DFT results

Crystal, Space group, lab value, Method, Volume [Å³/atom]
BaCdS2, Pnma, volume = 26.38 Å³/atom (diffraction), r²SCAN, 27.3
Gd₆C₃Cl₅, "C2/m, monoclinic", volume = 22.19 Å³/atom (diffraction), GGA-PBE, 22.5
CaHf₂O₃F₄, "R3̄m, rhombohedral", -, HSE, 12.3
BaCu2S2, C2/m, BaCu2S2 (Pnma): volume = 19.51 Å³/atom (diffraction), r2SCAN+rVV10, 25.2
Zr₃Ti₂GaAl₃, "P6₃/mcm, hexagonal", -, r²SCAN, 18.6
LN, "Ima2, orthorhombic", "LiNbO3 (R3c): volume = 10.62 Å³/atom (300 K, diffraction)", r²SCAN, 17.4
KAuS₂, "P4/mbm, tetragonal", -, r²SCAN, 24.8
Ba₃Mn₂Hg₂As₂, "I4/mmm, tetragonal", -, r²SCAN, 29.0
GdB₂C, "Cmmm, orthorhombic", -, r²SCAN, 11.1
KLaS₄, "I4̄2d, tetragonal", -, r²SCAN, 28.4
Ba₃BiGaO₃, "P6₃/m, hexagonal", -, r²SCAN, 25.1
AcPdSb, "F4̄3m, cubic", -, r²SCAN, 28.9